Task: estimate the r²SCAN result for ZrNiAl (P6̄2m).
Answer: mean atomic volume 15.8 Å³ per atom

Q: What does r²SCANh give for Bi₁₆Zr₇SnO₄₀ (Cm)?
A: The mean atomic volume is 13.3 Å³ per atom.

Task: estimate the r²SCAN result for Ba8Sr2Au3RhO16 (Pmm2).
Answer: mean atomic volume 17.1 Å³ per atom

Task: estimate the r²SCAN result for NaY(SO4)2 (I-4).
Answer: mean atomic volume 10.9 Å³ per atom

Task: estimate the r²SCAN result for face-centered cubic Ni (without spin polarization).
Answer: mean atomic volume 10.4 Å³ per atom
Experiment gives Ni (Fm-3m) a volume of 10.94 Å³/atom (293 K, diffraction).

Task: estimate the r²SCAN result for TiAu₂ (I4/mmm).
Answer: mean atomic volume 16.9 Å³ per atom
Measurements on TiAu2 (I4/mmm) find a volume of 16.74 Å³/atom (diffraction).

Q: What does HSE06 give for Zn₂Si₂As₃P (C2)?
A: The mean atomic volume is 21.0 Å³ per atom.

Task: estimate the r²SCAN result for Y₂Rh₂Zn (Immm).
Answer: mean atomic volume 19.8 Å³ per atom

Q: What does r²SCAN+rVV10 give for Mg₂HgF₆ (P3̄1m)?
A: The mean atomic volume is 12.5 Å³ per atom.

Task: estimate the r²SCAN+rVV10 result for BaZn₅ (Cmcm).
Answer: mean atomic volume 19.3 Å³ per atom

Q: What does r²SCAN give for PrRu₄As₁₂ (Im3̄)?
A: The mean atomic volume is 18.3 Å³ per atom.

Task: estimate the r²SCANh result for Zn₇In₁₆VO₃₂ (P4̄3m).
Answer: mean atomic volume 12.7 Å³ per atom

Task: estimate the r²SCAN result for MgNi₆Si₄ (R3̄m).
Answer: mean atomic volume 11.7 Å³ per atom

Q: What does HSE06 give for AlMo₂O₆ (P4₂/mnm)?
A: The mean atomic volume is 10.1 Å³ per atom.

Task: estimate the r²SCAN result for tetragonal tungsten bronze Ba₃Nb₅O₁₅.
Answer: mean atomic volume 13.8 Å³ per atom

Task: estimate the r²SCAN result for Ag₃NbSe₄ (P4̄3m).
Answer: mean atomic volume 29.8 Å³ per atom

Task: estimate the r²SCAN result for Pr₃Ni (Pnma).
Answer: mean atomic volume 29.6 Å³ per atom

Q: What does r²SCAN+rVV10 give for PdAu₃ (I4/mmm)?
A: The mean atomic volume is 16.5 Å³ per atom.

Q: What does r²SCAN+rVV10 give for alpha-Sn (Fd-3m) (no spin)?
A: The mean atomic volume is 34.9 Å³ per atom.
Experiment gives Sn (Fd-3m) a volume of 34.19 Å³/atom (diffraction).

Q: What does r²SCAN+rVV10 give for Al₇BN₈ (Cm)?
A: The mean atomic volume is 9.8 Å³ per atom.

Task: estimate the r²SCAN result for Bi₁₅Mg₃₂AsO₇₂ (P3).
Answer: mean atomic volume 11.4 Å³ per atom

Q: What does r²SCAN+rVV10 give for Gd₂NCl₂ (P3̄m1)?
A: The mean atomic volume is 21.1 Å³ per atom.

Q: What does r²SCAN give for LuTiGe (P4/nmm)?
A: The mean atomic volume is 20.0 Å³ per atom.

Q: What does r²SCAN+U give for SrSc₇Cr₈Te₈O₄₈ (P1̄)?
A: The mean atomic volume is 11.4 Å³ per atom.

Q: What does r²SCAN+rVV10 give for L12 Pt₃Ag (Pm3̄m)?
A: The mean atomic volume is 15.4 Å³ per atom.
As measured, it has a volume of 14.83 Å³/atom (diffraction).

Q: What does r²SCAN+rVV10 give for ScSbTe₃ (R3m)?
A: The mean atomic volume is 31.3 Å³ per atom.

Task: estimate the r²SCAN result for CaAgP (P-62m).
Answer: mean atomic volume 19.9 Å³ per atom
In experiments on it, the volume is 19.93 Å³/atom (diffraction).

Q: What does r²SCAN+rVV10 give for Hg₈Cd₁₅NbSe₁₆S₈ (P1)?
A: The mean atomic volume is 27.6 Å³ per atom.

Task: estimate the r²SCAN+rVV10 result for AgGaSnSe₄ (I4̄).
Answer: mean atomic volume 26.8 Å³ per atom

Task: estimate the r²SCAN result for Pb₂La₂O₇ (Fd3̄m).
Answer: mean atomic volume 15.2 Å³ per atom

Task: estimate the r²SCAN+rVV10 result for Ba₃V₂S₈ (R3̄m).
Answer: mean atomic volume 25.8 Å³ per atom

Q: What does r²SCAN give for Cd2SiS4 (I-4)?
A: The mean atomic volume is 23.2 Å³ per atom.